In the lab, unstrained WC (P-6m2) shows a volume of 10.38 Å³/atom (diffraction). According to PET-OMat-S (machine-learned potential), hexagonal WC [P-6m2] (-3% uniaxial strain along [11-20]) has a cell volume per atom of 10.4 Å³ per atom.